TiNiSi₄ (titanium nickel silicide) (P4/mmm) by MACE-MPA-0 (machine-learned potential) → lowest q = 0 optical phonon frequency ν_opt (minus sign if imaginary) 183.5 cm^-1
(110)-oriented Heusler GeMnNi₂ surface, 6.2 Å film by DFT-PBE → WF 4.55 eV
CaMg₂Sb₂ (calcium magnesium antimonide) (P3̄m1), (0001)-oriented surface, 22.4 Å film by HSE06@PBE → IP 4.16 eV
HgSb4 (P21/c), (001) surface, 19.1 Å film by DFT-PBE → WF 4.43 eV
(110)-oriented gold surface, 5.7 Å film by DFT-PBE → WF 4.98 eV; vs measured: work function 5.2 eV (fcc, single crystal, (110) face)
LaZn₃Si₂ (lanthanum zinc silicide) (P6/mmm) by DFT-PBEsol → average volume per atom 17.6 Å³/atom
TaTiSi₂ (tantalum titanium silicide), (100) film, about 7 Å thick (on the ordered crystal's own axes), with Nb for the outermost Ti by DFT-PBEsol → N(E) within ~0.2 eV of E_F 0.750 states/eV per atom
Na₂AgCu₃Cl₆ (sodium silver copper chloride) (P31m) by DFT-PBEsol → average volume per atom 22.2 Å³/atom
strontium dichloride, (010) film, about 13 Å thick, with Br for the outermost Cl by DFT-PBE → IP 7.28 eV
(010)-oriented intermetallic Ta₂WMo₃ surface (Amm2), 6.9 Å film by DFT-r2SCAN (remark: doubtful) → N(E) within ~0.2 eV of E_F 0.899 states/eV per atom
TaNbMo2Se8, sheet by DFT-PBEsol (remark: doubtful: it includes the strain energy of another functional's geometry) → E_mix (reference: NbMoSe₄ and TaMoSe₄ sheets of the same type) -0.534 meV/atom
(001)-oriented simple cubic germanium surface (Pm3̄m), 13.5 Å film by MACE-MPA-0 (machine-learned potential) → surface energy γ 0.41 J m-2; vs measured: Ge (Fd-3m): surface energy 1.06 J/m² ({111} implied)
Co₃GeSi₂Ti₃ (P31m), neutral Ge-on-Si antisite, 27-atom cell by DFT-PBE → mean radial shift ⟨Δr⟩ of the defect's first neighbours (negative if inward) 0.039 Å, maximum host-atom displacement 0.058 Å
InSbSeTe₂ (R3m), sheet, 1 layer by revPBE+D3 (remark: doubtful) → electron affinity (EA) 4.59 eV
NaBH4 (P42/nmc), (001) surface, 14.5 Å film by DFT-PBEsol → IP 6.76 eV
(0001)-oriented corundum-type indium sesquioxide surface, 4.8 Å film by DFT-PBEsol → surface energy γ 1.24 J m-2
CeHfN₂ (cerium hafnium nitride), (110) film, about 7 Å thick ({100} on the underlying cubic axes), with Lu for the outermost Ce by DFT (LDA) → N(E) within ~0.2 eV of E_F 0.369 states/eV per atom
Ni2GeSi (Pmn21) by RPBE (remark: doubtful: it includes the strain energy of another functional's geometry) → heat of formation -0.34 eV atom⁻¹
C₅GeSi₅Sn (P3m1), Ga-on-Si substitution (site 1 of 5), 1 in 20 by DFT (LDA) (remark: doubtful: it includes the strain energy of another functional's geometry) → substitution energy 0.63 eV
niobium(IV) selenide (P6₃/mmc), sheet, 5 layers by DFT-PBE → WF 5.61 eV; vs measured: NbSe2 (P63/mmc): work function 5.9 eV
TiGeO4 (Cmmm), (100) surface, 9.6 Å film by PW91 (remark: doubtful: it includes the strain energy of another functional's geometry) → surface energy γ 0.62 J m-2
Cd2HgS2Se (P3m1), (11-20) surface, 8.5 Å film by BLYP (remark: doubtful: it includes the strain energy of another functional's geometry) → surface energy γ 0.25 J m-2
(010)-oriented Ge₂MoSi₂W surface (Amm2), 7.0 Å film by DFT-PBE → N(E) within ~0.2 eV of E_F 0.694 states/eV per atom
Fe₂Ni₂B₃ (iron nickel boride) (C2/c), P-on-B substitution (10-fold site), 16.7% P by TPSS (remark: doubtful: the average over energy may be far from the value at the Fermi level itself, and can even change the other way) → N(E) within ~0.4 eV of E_F 0.677 states/eV per atom
intermetallic Mo₆IrPt (Pm3̄), Ag-on-Pt substitution, 1 in 4 by DFT-PBEsol → N(E) within ~0.4 eV of E_F 1.034 states/eV per atom
ZnAl (R-3m), Si substituting for Al, 1 in 16 by PET-OMat-S (machine-learned potential) → substitution energy 0.64 eV
ZnNiTe₂ (zinc nickel telluride) (P3̄m1) by DFT-PBEsol → average volume per atom 20.1 Å³/atom
Ge₃Si (P6̄m2), Al-on-Si substitution, 1 in 8 by DFT-r2SCAN → unit-cell edge length a 3.962 Å, c-axis lattice parameter 13.04 Å, average bond length at the dopant site (4 nearest neighbors) 2.437 Å, change in average atomic volume 0.698 %
As₂GaIn₅P₄ (P1) by PET-OMAD-S (machine-learned potential) → polycrystalline longitudinal elastic wave velocity v_l 4.500 km/s, v_t (polycrystal) 2.429 km/s, θ_D^el 274.8 K
Cd₂Se₃TeZn₂ (Pmm2), Sb-on-Se substitution (site 2 of 2), 1 in 12 by optB88-vdW (remark: doubtful: it includes the strain energy of another functional's geometry) → substitution energy 2.13 eV
I₂Li₄O (I4/mmm), sheet, 2 layers by HSE06@PBE → electron affinity (EA) 1.14 eV
(001)-oriented indium metal surface (Cmce), 10.1 Å film by DFT-PBE → WF 3.83 eV; vs measured: In (tetragonal, In type, I4/mmm): work function 4.08 eV